Within PBEsol, the (001) surface of Ti (space group Fm-3m) (4.1 Å film) is found to have a work function of 4.11 eV. When Ti (P63/mmc) is measured, the work function is 4.33 eV.

A (11-20) film of MgAl (about 9 Å thick ({110} on the underlying cubic axes), with In for the outermost Mg) was studied in LDA, where its work function equals 4.31 eV.

A sheet of NbS2 was studied in PBEsol, where its work function equals 6.11 eV.

The (1 1 0) face of rock-salt lead sulfide (film 6.4 angstroms in thickness) was studied in PBEsol, where its work function equals 4.37 eV. When PbS (Fm-3m) is measured, the work function is 4.8 eV.

Within PBE+D3(BJ), a 2D sheet of PdTa2S2Se4 (space group C2/m, no. 12) (thickness 1 layer) is found to have a work function of 5.28 eV.

Within LDA, a 2D sheet of PbO-type iron telluride (thickness 1 layer) is found to have a work function of 4.42 eV. In the lab, FeTe (P4/nmm) shows a work function of 4.43 eV (film, 10 layers, (001) face, UPS).

A 2D sheet of AuScSSe (space group P3m1, no. 156) (number of layers: 3) was studied in LDA (remark: doubtful), where its work function equals 5.42 eV.

The (11-20) face of FeCoSi4 (space group R-3m, no. 166) (film 7.6 angstroms in thickness) was studied in PBE (remark: doubtful), where its work function equals 4.81 eV.

Within PBE, the (1 1 0) face of TiN (titanium nitride) (film 7.4 angstroms in thickness) is found to have a work function of 3.07 eV. Measurements on TiN (Fm-3m) find a work function of 4.7 eV.

A (001)-oriented slab of ScSe (scandium monoselenide) (approx. thickness 8 Å, Mn instead of the outermost Sc) was studied in PBE, where its work function equals 4.02 eV.

The (1 1 0) face of IrRhAl2 (space group P4/mmm, no. 123) (film 8.4 angstroms in thickness) was studied in PBEsol, where its work function equals 5.04 eV.

Within PBEsol, the (110) surface of PtNiCuAl3 (space group P4mm) (6.3 Å film) is found to have a work function of 4.74 eV.

The (1 0 0) face of ordered Ta0.5Nb0.5Se4 (space group P422, no. 89) (film 18.0 angstroms in thickness) was studied in LDA, where its work function equals 5.51 eV.

The (010) surface of WMo (space group Cmmm) (11.1 Å film) was studied in PBE, where its work function equals 4.62 eV.

A (100)-oriented slab of CoCuAl (approx. thickness 7 Å, In instead of the outermost Al) was studied in vdW-DF, where its work function equals 4.07 eV.

The (1 0 0) face of ordered W0.5Mo0.5Si2 (space group C2/m, no. 12) (film 11.7 angstroms in thickness) was studied in LDA, where its work function equals 4.65 eV.